[r²SCAN] trigonal KTi2CO2 (P-3m1): density = 4.29 g/cm^3, energy relative to the most stable decomposition products = 48 meV per atom, cohesive energy = 6.03 eV per atom, electronic density of states at the Fermi level N(E_F) = 0.22 per eV per atom
[r²SCAN+rVV10] HCl (R3): atomic volume = 19.9 A^3/atom [experiment: HCl (Cmc21): volume 19.77 Å³/atom (diffraction)]
[r²SCAN+rVV10] orthorhombic Ba2Sb3 (Immm): density = 5.95 g/cm^3, energy relative to the most stable decomposition products = 39 meV per atom, cohesive energy = 3.59 eV per atom, electronic density of states at the Fermi level N(E_F) = 0.41 per eV per atom
[PBEsol, harmonic] tetragonal Hf2CoCuSn2 (I-42d), element: Sn: lowest zone-centre optic phonon wavenumber calculated with PBEsol (negative when imaginary) = 84 cm^-1, GGA-PBEsol frequency of the top Gamma-point phonon excluding the LO shift = 240 cm^-1, lowest cell-doubling zone-boundary phonon frequency from PBEsol (imaginary frequencies given as negative) = 65 cm^-1, most negative imaginary-mode wavenumber calculated with the PBEsol functional (0 if none) = 0 cm^-1, upper edge of the PBEsol phonon spectrum = 261 cm^-1, mean vibrational frequency calculated with the PBEsol functional = 161 cm^-1
[r²SCAN] trigonal LiTl2IrCl6 (P-3m1): electronic part of the relative permittivity (ε_el) = 4.02
[r²SCAN] hexagonal Ca3Au3PbAs2 (P-62m): formation enthalpy = -0.85 eV per atom
[r²SCAN] HfTi2ZnB4 (Pmmm): density = 7.43 g/cm^3, energy relative to the most stable decomposition products = 41 meV per atom, cohesive energy = 6.10 eV per atom, electronic density of states at the Fermi level N(E_F) = 0.23 per eV per atom
[r²SCAN] orthorhombic ZrPtSi (Pnma): theoretical band-gap energy = 0.00 eV